Simulation summary

PBEsol gives B3GaN4 (space group P3m1) (remark: without LO-TO splitting) a highest zone-center phonon frequency of 1216 cm-1.
HSE06 gives Cs₂LiAlCl₆ (space group Fm-3m, no. 225) (+2.25% biaxial strain in the (111) plane, other dimensions held) (remark: without LO-TO splitting) a highest zone-center phonon frequency of 322 cm-1.
rigid-ion Morse (force field) predicts that Sr2Al2O5 (space group C2/m) (remark: without LO-TO splitting) has a highest zone-center phonon frequency of 725 cm-1.
r2SCAN gives rock-salt strontium oxide (space group Fm-3m, no. 225) (remark: without LO-TO splitting) a highest zone-center phonon frequency of 214 cm-1. In the lab, it shows a highest zone-centre phonon of 224 cm⁻¹.